Calculated properties

r2SCAN+rVV10 run on BiCl6Sb (Fddd, orthorhombic) finished: magnetic moment per atom = 0.00 μB/atom
PBEsol run on Cu2KSe2 (I4/mmm, tetragonal) finished: volume = 20.7 Å³ per atom [measured: Cu2KSe2 (Fmmm): volume = 21.91 Å³/atom (diffraction)]
PBEsol with the coupling to phonons run on BiSbTh (I4/mmm, tetragonal) finished: γ = 2.97 mJ/(mol K²)
r2SCAN run on lithium perrhenate (LiReO4) (P-42_1m, tetragonal) finished: volume = 10.8 Å³ per atom [measured: LiReO4 (P-1): volume = 14.47 Å³/atom (diffraction)]
HSE06 run on AsAu3GeRb2 (R3m, rhombohedral) finished: calculated VBM–CBM gap = 0.00 eV
r2SCAN run on hafnia (HfO2) (C2/m, monoclinic) finished: magnetic moment per atom = 0.00 μB/atom
LDA run on IrMo6Si (Pm-3, cubic) finished: absorption length at 30.4 nm (TDDFT) = 5.2 nm, absorption length at 58.4 nm (TDDFT) = 6.1 nm, TDDFT reflectance at 30.4 nm = 5.3 %, TDDFT reflectance at 58.4 nm = 36.7 %
r2SCAN+rVV10 run on SbSc2Te2 (R-3m, rhombohedral) finished: magnetic moment per atom = 0.00 μB/atom
r2SCAN run on YbBe2Si2 (I4/mmm) finished: magnetic moment per atom = 0.00 μB/atom
r2SCAN, of the electrons alone, at long wavelengths run on LiSSe6SiY3 (P2_1, monoclinic) finished: birefringence Δn = 0.049, index of refraction = 2.732
r2SCAN, of the electrons alone, at long wavelengths run on F6MgRa2 (I4/mmm, tetragonal) finished: index of refraction = 1.570, birefringence Δn = 0.008
r2SCAN run on germanium difluoride (GeF2) (C222_1, orthorhombic), non-spin-polarized finished: volume = 18.7 Å³ per atom [measured: GeF2 (P212121): volume = 16.73 Å³/atom (diffraction)]
HSE06 run on FO3SeY (P2_1/m, monoclinic) (remark: without LO-TO splitting) finished: ω_max(Γ) = 893 cm-1
r2SCAN+rVV10 run on Cs2NiP2 (Cmcm, orthorhombic) finished: D_calc = 4.41 g/cm3, energy relative to competing phases = -39 meV atom⁻¹, E_coh per atom = 3.32 eV/atom
r2SCAN+rVV10 run on HgInGaSe2 (P3m1) finished: D_calc = 6.36 g/cm3, energy relative to competing phases = 72 meV atom⁻¹, E_coh per atom = 2.83 eV/atom
r2SCAN run on AuNiZn (P4mm, tetragonal) finished: volume = 13.7 Å³ per atom